Q: What does HISS give for trigonal InB<sub>3</sub>P<sub>3</sub>As in #156?
A: The volume is 15 Å³ per atom.

Q: What does DFT-r2SCAN give for tetragonal SrSn<sub>4</sub> in #139?
A: The volume is 32 Å³ per atom.
Measurements on SrSn4 (Cmcm) find a volume of 28.32 Å³/atom (293 K, diffraction).